formula  symmetry  measured  method  mean atomic volume [Å3/atom]
tetragonal CaCsSb  No. 129  -  DFT-PBE  44.2
Y2Ni3Zn14  R-3m  -  DFT-r2SCAN  14.7
orthorhombic LiHS  No. 40  volume 15.90 Å³/atom (diffraction)  DFT-PBE  16.0
monoclinic Y8As3I8  No. 10  -  r²SCAN+rVV10  32.7
cubic BaKSb2O6  No. 225  -  DFT-r2SCAN  13.9
Ni3Bi2S2  C2/m  volume 18.28 Å³/atom (diffraction)  r²SCAN+rVV10  18.0
rhombohedral SnNi2Ca  No. 166  -  DFT-r2SCAN  17.5
orthorhombic Al15Cr3Ta2  No. 69  -  DFT-PBE  15.2
orthorhombic NbTaLi  No. 67  -  DFT-r2SCAN  18.5
monoclinic MnSiO3  No. 9  MnSiO3 (P-1): volume 11.60 Å³/atom (diffraction)  DFT-r2SCAN  13.9
tetragonal Be2SeI2  No. 119  -  DFT-r2SCAN  26.4
cubic Pb2Ir  No. 227  -  DFT-r2SCAN  27.8
GaTaCl6  R3  -  r²SCAN+rVV10  27.2
RbLuTe2  P-3m1  -  r²SCAN+rVV10  35.8
rhombohedral AlScCoO4  No. 160  -  r²SCAN+U  10.8
orthorhombic ThC8  No. 47  -  r²SCAN+rVV10  9.8